Calculated properties

When the ordered Sn0.5Ge0.5Te(010) surface [Cm, monoclinic] (6.4 Å thick film) is calculated with HISS, the computed minimum direct band gap is 0.909 eV.
We ran GW (G0W0@PBEsol) on the (001) surface of La2CrO6 [C2/c] (4.0 Å film) and found that its computed minimum direct band gap is 6.083 eV. Experimentally, bulk La2CrO6 (C2/c) has a band gap of 2.39 eV (powder, diffuse reflectance absorption edge).
When an atomically thin sheet of H2Cd2O3 [P-3m1, trigonal] (thickness 1 layer) is calculated with HSE06+D3, the computed minimum direct band gap is 2.433 eV.
When Hf2ZrSnS8 [C2/m, monoclinic] is calculated with HSE12, the computed minimum direct band gap is 2.106 eV and the reciprocal of the direction-averaged inverse hole effective mass is 0.776 m_0.
We ran DFT-HSE06 on the (010) surface of SrHOBr [C2/m] (6.4 Å film) and found that its computed minimum direct band gap is 5.332 eV.
We ran DFT-HSE06 on the Cs2PdBi2(010) surface [Cmcm, orthorhombic] (22.7 Å thick film) and found that its computed minimum direct band gap is 1.244 eV.
We ran DFT-PBEsol on the (001) surface of GaNbO4 [P2/c] (7.4 Å film) and found that its computed minimum direct band gap is 2.630 eV.
When the Rb2CaCl2I2(100) surface [I4/mmm, tetragonal] (5.3 Å thick film) is calculated with HSEsol, the computed minimum direct band gap is 4.993 eV.
When the (100) surface of AlTiTaO6 [P42nm] (9.2 Å film) is calculated with DFT-HSE06, the computed minimum direct band gap is 4.188 eV.
When the Hg2ZnTe3(100) surface [I-4m2, tetragonal] (6.7 Å thick film) is calculated with DFT-HSE06, the computed minimum direct band gap is 1.607 eV.
When the (0001) surface plane of In2Se (diindium selenide) [P6_3/mmc, hexagonal] (5.6 Å thick film) is calculated with DFT-PBEsol, the computed minimum direct band gap is 0.911 eV.
When an atomically thin sheet of AgPbI3 [Cmc2_1, orthorhombic] (2L) is calculated with rev-vdW-DF2, the computed minimum direct band gap is 2.223 eV.
When Sn4OF6 [P212121] is calculated with HISS+SOC, the computed minimum direct band gap is 4.858 eV.
When the AgAsO3(110) surface [C2/m, monoclinic] (12.2 Å thick film) is calculated with DFT-r2SCAN, the computed minimum direct band gap is 1.084 eV.
We ran HSE06+D3 on YHSe2 [P2_1/m, monoclinic] and found that its computed minimum direct band gap is 2.911 eV.
We ran DFT-PBEsol on the Cs2MgCl4(001) surface [I4/mmm, tetragonal] (8.4 Å thick film) and found that its computed minimum direct band gap is 4.897 eV.
When ordered Hf0.5Zr0.25Ti0.25Se2 [P2, monoclinic] is calculated with DFT (LDA) (remark: doubtful: the gap is so narrow that the bands may be crossed or inverted), the computed minimum direct band gap is 0.247 eV.
We ran DFT-HSE06 on the titanium(IV) oxide-II(110) surface [Pbcn, orthorhombic] (10.5 Å thick film) and found that its computed minimum direct band gap is 4.313 eV. In experiments on bulk TiO2 (anatase, I41/amd), the smallest direct gap is 3.5 eV.
We ran HISS+SOC on the Cs3IrH6(110) surface [Fm-3m, cubic] (6.3 Å thick film) and found that its computed minimum direct band gap is 2.429 eV.
When the LiAuS2(100) surface [C2/m, monoclinic] (10.1 Å thick film) is calculated with AM05, the computed minimum direct band gap is 0.931 eV.
We ran HSE12s on a film with its surfaces parallel to the (100) planes of Ba2CdB2O6 (~8 Å thick, outermost Ba replaced by Sr) and found that its computed minimum direct band gap is 4.458 eV.
We ran DFT-HSE06 on the TiSi3C4(010) surface [Cm, monoclinic] (4.7 Å thick film) and found that its computed minimum direct band gap is 0.882 eV.
We ran HISS on CaZnO2 [Pnma] and found that its computed minimum direct band gap is 4.727 eV.
When the (100) surface of Zn4O3S [I-42m] (11.9 Å film) is calculated with DFT-r2SCAN, the computed minimum direct band gap is 0.562 eV.